Simulation summary

DFT (PBEsol) predicts that rock-salt MgS (Fm-3m) (-1% (001) biaxial strain) (remark: without LO-TO splitting) has a top optical phonon of 266 cm-1. As measured, unstrained MgS (Fm-3m) has a highest zone-centre phonon of 240 cm⁻¹ (infrared spectroscopy).

PET-OMat-S (machine-learned potential) predicts that L12 ZnPt3 (Pm-3m) (remark: without LO-TO splitting) has a top optical phonon of 183 cm-1.

EAM (force field) gives NiCo2Fe (P4/mmm) (remark: without LO-TO splitting) a top optical phonon of 310 cm-1.

DFT (PBEsol) gives InGa3N4 (I4/mmm) (remark: without LO-TO splitting) a top optical phonon of 601 cm-1.

PET-OMAD-S+D3(BJ) (machine-learned potential) predicts that a sheet of InTe (in the unit cell of InSe) (remark: without LO-TO splitting) has a top optical phonon of 229 cm-1.

Tersoff (force field) gives SiGe (Pmma) (+3% (010) biaxial strain) (remark: without LO-TO splitting) a top optical phonon of 464 cm-1. When Si0.5Ge0.5 (diamond-type random alloy, Fd-3m) is measured, the highest zone-centre phonon is 490 cm⁻¹ (film, 300 K, Raman scattering).

DFT (PBE) gives NbNaS2 (P63/mmc) (-3% (10-10) biaxial strain) (remark: without LO-TO splitting) a top optical phonon of 420 cm-1.

PET-MAD-S 1.6 (machine-learned potential) gives Nb2TaN3 (R32) (-3% (0001) biaxial strain) (remark: without LO-TO splitting) a top optical phonon of 624 cm-1.

DFT-LDA predicts that 1T-TaS2 (P-3m1) (remark: without LO-TO splitting) has a top optical phonon of 384 cm-1. Experiment gives TaS2 (2H, P63/mmc) a highest zone-centre phonon of 404 cm⁻¹ (single crystal, 300 K, Raman spectroscopy).

SevenNet-l3i5 (machine-learned potential) predicts that CoF2 (P42/mnm) (remark: without LO-TO splitting) has a top optical phonon of 441 cm-1.

PET-MAD-S 1.6 (machine-learned potential) gives ZrSi3Ge4 (Pm) (remark: without LO-TO splitting) a top optical phonon of 517 cm-1.

PET-OMat-S (machine-learned potential) gives Ti3NbNi2Al6 (P2/m) (remark: without LO-TO splitting) a top optical phonon of 369 cm-1.

PBE+D4 predicts that B1 LiCl ((001) biaxial strain, ε_∥ = +2%, ε_⊥ = 0) (remark: without LO-TO splitting) has a top optical phonon of 201 cm-1. As measured, LiCl (Fm-3m) has a highest zone-centre phonon of 201 cm⁻¹ (film, far-infrared transmission).

PET-MAD-S 1.6 (machine-learned potential) predicts that fluorite-type CoSi2 (Fm-3m) (-0.75% (110) biaxial strain) (remark: without LO-TO splitting) has a top optical phonon of 321 cm-1.

r2SCAN meta-GGA gives Al4SeS3 (Pm) (remark: without LO-TO splitting) a top optical phonon of 493 cm-1.

DFT (PBE) gives BaGeF6 (R-3m) (+1.6% (0001) biaxial strain) (remark: without LO-TO splitting) a top optical phonon of 588 cm-1.